Nb<sub>2</sub>Pb<sub>4</sub>C<sub>3</sub>Ge<sub>3</sub> [P3m1] by SCAN => N(E) within ~0.4 eV of E<sub>F</sub> 0.407 states/eV per atom
orthorhombic LaScO3 [Pnma], +4.5% uniaxial strain along [100] by GGA-PBEsol => atomic volume 13.3 Å³/atom [expt.: unstrained LaScO3 (Pnma): volume = 13.31 Å³/atom (diffraction)]
PbSnS<sub>2</sub> [C2/m] by rev-vdW-DF2 => lattice parameter along the a axis 13.79 Å, unit cell dimension b 4.161 Å, unit-cell parameter c 7.213 Å, density ρ 6.355 g/cm^3, average nearest-neighbor distance 2.919 Å, β angle of the conventional unit cell 100.1 ° [expt.: PbSnS2 (teallite, Pnma): density = 6.36 g/cm³ (measured specific gravity)]
Ta<sub>3</sub>NbNi<sub>8</sub> [P3m1], +4.5% shear strain between [0001] and [1-100] by AM05 => N(E) within ~0.4 eV of E<sub>F</sub> 1.272 states/eV per atom
BaTiO3 [Amm2], -1.5% uniaxial strain along [001] by DFT-LDA => computed band-gap energy 1.85 eV [expt.: unstrained BaTiO3 (tetragonal, P4mm): band gap = 3.3 eV]
GaAlAs<sub>2</sub> [P3m1], P3m1 order with 50% unlike pairs by GFN1-xTB (tight binding) => atomic volume 22.8 Å³/atom
InAl<sub>3</sub>Sb<sub>4</sub> [Pmm2], -0.75% biaxial strain in the (100) plane by PBE+D3(BJ) => atomic volume 30.4 Å³/atom
SnF4 [I4/mmm], +1.6% biaxial strain in the (001) plane by DFT-LDA => hole effective mass (harmonic mean over directions) 2.967 mₑ, elastic strain energy 5.448 meV/atom, average in-plane stress (tensile positive) 4.805 GPa
KBiHf<sub>2</sub>O<sub>6</sub> [Amm2], at 5 GPa by r²SCAN => electron band mass 1.10 mₑ
TiS<sub>2</sub>, ultrathin sheet by HSEsol => computed smallest valence-to-conduction band gap at the same k-point 1.033 eV
Al2YLuO6 [Fm-3m], external pressure of 8 GPa by GGA-PBEsol => atomic volume 9.5 Å³/atom
MnFe<sub>3</sub>Ni<sub>12</sub> [P4/mmm] by MEAM (force field) => atomic volume 11.2 Å³/atom
W<sub>3</sub>MoTe<sub>8</sub> [Pmm2], +3% biaxial strain in the (010) plane, other dimensions held by HSE06@PBE => computed smallest valence-to-conduction band gap at the same k-point 1.231 eV
ScGe2InTe5 [P3m1] by optB86b-vdW (remark: doubtful: it includes the strain energy of another functional's geometry) => E<sub>form</sub> -0.45 eV per atom
C, ultrathin sheet, +1% uniaxial strain in its plane, at right angles to a shortest lattice vector by GGA-PBEsol => electron work function 4.34 eV
AlB<sub>5</sub>N<sub>6</sub> [R32], +1% biaxial strain in the (0001) plane by DFT-LDA => hole effective mass (harmonic mean over directions) 0.979 mₑ